First-principles data

crystal; space group; method; volume per atom [Å³ per atom]; experiment
cubic Ba₂YbTaO₆; Fm3̄m; r2SCAN+rVV10; 14.7; volume = 14.77 Å³/atom (diffraction)